[r2SCAN, of the electrons alone, at long wavelengths] CdBiO2Br (I4mm): birefringence = 0.147, refractive index = 2.296
[r2SCAN, of the electrons alone, at long wavelengths] Lu6TeO12 (R-3): birefringence = 0.022, refractive index = 1.990
[PBE0, of the electrons alone, at long wavelengths] Cd2K2Si2O7 (P-31m): birefringence = 0.011, refractive index = 1.736
[HSE06, of the electrons alone, at long wavelengths] HfGe2O6 (P42/mnm): birefringence = 0.106, refractive index = 2.005
[HSE06, of the electrons alone, at long wavelengths] RbNTeO3F4 (P-1): birefringence = 0.110, refractive index = 1.464
[r2SCAN, of the electrons alone, at long wavelengths] ZnSrF4 (Cmc21): birefringence = 0.027, refractive index = 1.516 [measured: ZnSrF4 (I41/a): refractive index 1.455 (at 589 nm, mean index of uniaxial crystal)]
[HSE06, on the structure from r2SCAN+rVV10, of the electrons alone, at long wavelengths] ScGd3O6 (Cmc21): birefringence = 0.046, refractive index = 1.994
[r2SCANh, of the electrons alone, at long wavelengths] Sn3BaO4 (P-62c): birefringence = 0.085, refractive index = 2.291
[r2SCAN0, of the electrons alone, at long wavelengths] Sn3Ba2O8 (P21/m): birefringence = 0.046, refractive index = 1.749
[r2SCAN, of the electrons alone, at long wavelengths] Ca3Si9B36C (R3m): birefringence = 0.070, refractive index = 2.963
[HSE06, on the structure from r2SCAN+U, of the electrons alone, at long wavelengths] Y2W2O7 (C2/m): birefringence = 0.133, refractive index = 2.484
[PBEsol+U, on the structure from r2SCAN+rVV10, of the electrons alone, at long wavelengths] SnCrRbS4 (Pm): birefringence = 0.791, refractive index = 2.464
[r2SCANh, of the electrons alone, at long wavelengths] orthorhombic perovskite lanthanum scandium oxide: birefringence = 0.040, refractive index = 2.095 [measured: LaScO3 (Pnma): refractive index 2.11 (film, ellipsometry at 400 nm)]
[HSE06, of the electrons alone, at long wavelengths] ordered Mg0.5Zn0.5O (Pna21): birefringence = 0.018, refractive index = 1.780
[r2SCAN, of the electrons alone, at long wavelengths] zinc-blende MgSe (F-43m): birefringence = 0.000, refractive index = 2.059 [measured: MgSe (rock salt, Fm-3m): refractive index 2.44 (at 589 nm)]
[r2SCAN, of the electrons alone, at long wavelengths] KSbS2 (P21/c): birefringence = 0.468, refractive index = 2.338